Calculated properties

At the DFT (LDA) level, hexagonal close-packed Ni shows a DOS near E_F (about ±0.2 eV) of 1.888 states/eV per atom, a mean carrier speed at the Fermi energy of 2.255 10⁵ m/s, a spin polarisation of the electronic states near the Fermi level of -83.26 %, a maximum local spin moment of 0.647 Bohr magnetons and an energy relative to fcc of 27.09 meV/atom. When Ni (Fm-3m) is measured, the ordered moment is 0.6 μB (for Ni, reduced to saturation at 0 K). At the DFT (LDA) level, CrTiCN (P4/mmm) (uniaxial strain ε = -3% along [100]) (remark: not the ground state) shows a DOS near E_F (about ±0.2 eV) of 0.842 states/eV per atom, a mean carrier speed at the Fermi energy of 3.134 10⁵ m/s, a spin polarisation of the electronic states near the Fermi level of 36.96 %, a maximum local spin moment of 1.068 Bohr magnetons and a strain-induced change in total energy of 9.558 meV/atom. At the AM05 level, CoNiGeSi (Pmm2) (+2.4% biaxial strain in the (010) plane) shows a DOS near E_F (about ±0.2 eV) of 0.570 states/eV per atom, a mean carrier speed at the Fermi energy of 2.925 10⁵ m/s, a strain-induced change in total energy of 7.073 meV/atom and a direction-averaged in-plane stress σ_ip (positive for tension) of 3.339 GPa. According to DFT-r2SCAN, IrCuAl (P3m1) has a DOS near E_F (about ±0.2 eV) of 0.406 states/eV per atom and a mean carrier speed at the Fermi energy of 6.020 10⁵ m/s. According to DFT (LDA), Ba₂HfVS₆ (P-3m1) (remark: doubtful) has a DOS near E_F (about ±0.2 eV) of 0.346 states/eV per atom and a maximum local spin moment of 0.040 Bohr magnetons. At the DFT (LDA) level, NbTaRuCo5 (Pmm2) shows a DOS near E_F (about ±0.2 eV) of 0.975 states/eV per atom. According to DFT-PBE, HfTi₃VN₅ (Cm) ((100)-plane biaxial strain: +1%) has a DOS near E_F (about ±0.2 eV) of 0.415 states/eV per atom, a strain-induced change in total energy of 3.014 meV/atom and a direction-averaged in-plane stress σ_ip (positive for tension) of 5.045 GPa. According to DFT-PBE, Al₂NAs (P3m1) has a DOS near E_F (about ±0.2 eV) of 0.112 states/eV per atom, a polycrystalline shear modulus in the Voigt-Reuss-Hill approximation of 43.08 GPa, a modulus of elasticity (Hill average) of 112.5 GPa, a second-order elastic constant C11 of 142.8 GPa, a second-order elastic constant C12 of 74.49 GPa and a second-order elastic constant C13 of 58.48 GPa. At the DFT-PBE level, YTaCu₂Si₄ (P4mm) shows a DOS near E_F (about ±0.2 eV) of 0.282 states/eV per atom. According to DFT-PBE, PdIn2 (R3m) (on the lattice of AuIn2) has a DOS near E_F (about ±0.2 eV) of 0.482 states/eV per atom and a mean carrier speed at the Fermi energy of 7.735 10⁵ m/s. At the PBE+D3 level, In₂Ga₂SeTe₃ (Pmm2) (under 1.5 GPa pressure) shows a DOS near E_F (about ±0.2 eV) of 0.391 states/eV per atom. At the GFN1-xTB (tight binding) level, NbMoS₃Se (P3m1) (under 6 GPa pressure) shows a DOS near E_F (about ±0.2 eV) of 0.738 states/eV per atom. According to DFT-PBE, ordered W₀.₅Mo₀.₅ (Cmmm) (+2% (001) biaxial strain, out-of-plane dimension fixed) (remark: doubtful: the k-mesh, or the interpolation on it, may be too coarse) has a DOS near E_F (about ±0.2 eV) of 0.559 states/eV per atom. At the DFT-PBE level, Ag5CuSn2 (Pmm2) shows a DOS near E_F (about ±0.2 eV) of 0.288 states/eV per atom. At the LAK level, ZrTiWSi6 (P2) (+0.75% biaxial strain in the (001) plane) shows a DOS near E_F (about ±0.2 eV) of 0.235 states/eV per atom. At the DFT-PBE level, rock-salt ScSe (Fm-3m) (+2.4% uniaxial strain along [111], other dimensions held) shows a DOS near E_F (about ±0.2 eV) of 0.664 states/eV per atom, a mean carrier speed at the Fermi energy of 6.026 10⁵ m/s, a strain-induced change in total energy of 3.904 meV/atom and a tension-positive uniaxial stress of 2.543 GPa. At the vdW-DF-cx level, MnP-type FeP (Pnma) (remark: doubtful) shows a DOS near E_F (about ±0.2 eV) of 0.262 states/eV per atom. According to DFT-r2SCAN, HfMo₃N₄ (P-3m1) ((0001)-plane biaxial strain: -1.5%) has a DOS near E_F (about ±0.2 eV) of 0.344 states/eV per atom, a strain-induced change in total energy of 8.841 meV/atom and a direction-averaged in-plane stress σ_ip (positive for tension) of -9.358 GPa. At the DFT (LDA) level, GeSiCSn (Pmn2₁) (uniaxial strain ε = +1.5% along [100]) shows a DOS near E_F (about ±0.2 eV) of 0.278 states/eV per atom. According to RPBE, NaPb (P4/mmm) has a DOS near E_F (about ±0.2 eV) of 0.515 states/eV per atom and a mean carrier speed at the Fermi energy of 9.725 10⁵ m/s. According to PW91, V6SbN2 (P312) has a DOS near E_F (about ±0.2 eV) of 0.912 states/eV per atom. According to DFT-PBEsol, Ge₂SbGaTe₅ (P3m1) ((0001)-plane biaxial strain: -1.6%) has a DOS near E_F (about ±0.2 eV) of 0.334 states/eV per atom. According to RPBE, TaCrP₈ (C2) (+2% (001) biaxial strain, out-of-plane dimension fixed) has a DOS near E_F (about ±0.2 eV) of 0.268 states/eV per atom. According to DFT-PBEsol, InZnAs (F-43m) has a DOS near E_F (about ±0.2 eV) of 0.323 states/eV per atom and a mean carrier speed at the Fermi energy of 8.457 10⁵ m/s.